First-principles data

| formula | symmetry | case | method | result | experiment |
|---|---|---|---|---|---|
| GeHfO₈SnZr | Pm | -1.5% uniaxial strain along [001], other dimensions held | HSE06@PBE | calculated smallest valence-to-conduction band gap at the same k-point 4.010 eV | - |
| Au₄Fe | R3̄m | - | PBE | DOS near E_F (about ±0.2 eV) 0.599 states/eV per atom; spin polarisation near the Fermi level -50.88 %; largest atomic spin magnetic moment 2.998 μ_B | - |
| Sr3InNbO7 | I4mm | - | SevenNet-l3i5 (machine-learned potential) | lowest zone-center optical phonon frequency (negative if imaginary) -142.3 cm⁻¹ | - |
| perovskite-type BRh₃Sc | - | - | SevenNet-l3i5 (machine-learned potential) | cell volume per atom 14.1 Å3/atom | volume = 13.56 Å³/atom (diffraction) |